Computed values

xenotime-type scandium phosphate; PBEsol; mean atomic volume: 10.5 A^3/atom; vs experiment: volume = 10.50 Å³/atom (diffraction)
Ba4ScSbTa2O12 [P4/mmm], +2% uniaxial strain along [110]; PBEsol; mean atomic volume: 14.4 A^3/atom
CaLaAuSi3 [Amm2], -1.5% equibiaxial strain in (001); r²SCAN; mean atomic volume: 21.6 A^3/atom
Zr3P2S3 [P-62m], -1% [0001] uniaxial strain; PBE; mean atomic volume: 19.8 A^3/atom
Ni6Sn2BiSb [Pmm2]; MACE-MPA-0 (machine-learned potential); mean atomic volume: 16.3 A^3/atom
InGaAlP3 [Imm2], +2% biaxial strain in the (001) plane; GFN1-xTB (tight binding); mean atomic volume: 23.5 A^3/atom
Mg2Co3Cu3C2 [P-4m2]; PBEsol; mean atomic volume: 11.0 A^3/atom
yttrium phosphide [Fm-3m]; CHGNet 0.3.0 (machine-learned potential); mean atomic volume: 22.9 A^3/atom; vs experiment: volume = 22.69 Å³/atom (diffraction)
t-zirconia, +3.6% equibiaxial strain in (001); rigid-ion Morse (force field) (remark: doubtful); mean atomic volume: 11.7 A^3/atom; vs experiment: unstrained ZrO2 (P42/nmc): volume = 11.16 Å³/atom (diffraction)
tetragonal hafnium oxide; SevenNet-0+D3(BJ) (machine-learned potential); mean atomic volume: 11.0 A^3/atom; vs experiment: HfO2 (P21/c): volume = 11.53 Å³/atom (diffraction)
Ga3PSb2 [Imm2]; PET-OMat-S (machine-learned potential); mean atomic volume: 26.6 A^3/atom
V2Mn3Ga3 [P6_3/mcm]; PBE; mean atomic volume: 14.7 A^3/atom